Computed values

formula & symmetry & experiment & theory & remark & volume [Å³ per atom] \\
\hline
SSeZr & P3m1 & - & DFT (PBE) & - & 28 \\
CsTmZnTe3 & Cmcm & volume 34.86 Å³/atom (153 K, diffraction) & DFT (PBEsol) & - & 34 \\
B$_9$BaLiO$_{15}$ & R$\bar{3}$c & volume 11.43 Å³/atom (diffraction) & SCAN & - & 11 \\
alpha-CaN$_2$Si & - & volume 12.11 Å³/atom (150 K, diffraction) & r2SCAN0 & - & 12 \\
CuRb$_2$S$_4$V & Fddd & volume 26.55 Å³/atom (293 K, diffraction) & AM05 & - & 27 \\
pyrope (Al$_2$Mg$_3$O$_{12}$Si$_3$) & - & volume 9.40 Å³/atom (diffraction) & vdW-DF-cx & - & 10 \\
beta-FeSe & P4/nmm & volume 19.65 Å³/atom (293 K, diffraction) & r2SCAN0 & - & 23 \\
Dy$_2$S$_3$ & Pnma & volume 21.40 Å³/atom (diffraction) & AM05 & - & 21 \\
Mn3B4 & Immm & volume 8.24 Å³/atom (diffraction) & BLYP & - & 8 \\
InPd & Pm$\bar{3}$m & - & PBE+D3 & - & 17 \\
Na2CdSnS4 & C2 & - & MS2 & - & 27 \\
spinel ZnGa2O4 & Fd-3m & - & r2SCANh & - & 10 \\
cubic ZrO2 & Fm-3m & volume 11.34 Å³/atom (diffraction) & revPBE+D3 & - & 11 \\
BFe$_2$O$_{12}$P$_3$ & P6$_3$/m & volume 11.52 Å³/atom (293 K, diffraction) & PBE0 & - & 12 \\
BSb & F$\bar{4}$3m & - & rVV10 & - & 19 \\
B2 ClCs & - & volume 35.04 Å³/atom (diffraction) & r2SCAN+rVV10, at 300 K with vibrations & - & 35 \\
Ni$_3$Sn$_4$ & C2/m & volume 17.86 Å³/atom (diffraction) & PBE+D3 & - & 18 \\
O$_4$VY & I4$_1$/amd & volume 13.28 Å³/atom (diffraction) & r2SCAN meta-GGA & - & 13 \\
1T-PtS2 & P-3m1 & volume 18.26 Å³/atom (diffraction) & DFT (PBE) & it relaxed far from the starting structure & 24 \\
BaF$_4$Fe & Cmc2$_1$ & volume 15.33 Å³/atom (diffraction) & r2SCAN0 & - & 15 \\
A15 AlNb$_3$ & - & - & optB86b-vdW & - & 17 \\
FeSi-type CrSi & - & volume 12.33 Å³/atom (diffraction) & DFT (PBEsol) & - & 12 \\
AlO$_3$Pr & R$\bar{3}$c & volume 10.78 Å³/atom (diffraction) & rev-vdW-DF2 & - & 11 \\
orthorhombic As$_2$O$_5$ & - & volume 12.07 Å³/atom (diffraction) & vdW-DF3-opt2 & - & 12 \\
ErPdSb & F-43m & - & vdW-DF3-opt2 & - & 23 \\
Na2Ga2GeS6 & Fdd2 & volume 23.31 Å³/atom (293 K, diffraction) & r2SCANh & - & 24 \\
AgCl$_6$Cs$_2$Sb double perovskite & Fm$\bar{3}$m & volume 30.32 Å³/atom (213 K, diffraction) & DFT (PBE) & - & 32 \\
h-HoMnO$_3$ & - & volume 12.43 Å³/atom (diffraction) & MS2 & - & 12 \\
Tl2O3 & Ia-3 & volume 14.62 Å³/atom (diffraction) & revPBE+D3 & - & 15 \\
B11 AgTi & - & AgTi (P4/mmm): volume 17.17 Å³/atom (diffraction) & PET-OMATPES (a learned potential that was trained on r2SCAN), at its own relaxed structure and not DFT's & - & 17 \\
TiFe & Pm-3m & volume 13.18 Å³/atom (diffraction) & MACE-MPA-0 (a learned potential that was trained on PBE), at its own relaxed structure and not DFT's & - & 13 \\
pyrochlore La$_2$O$_7$Zr$_2$ & - & volume 14.35 Å³/atom (diffraction) & revTPSS & - & 14 \\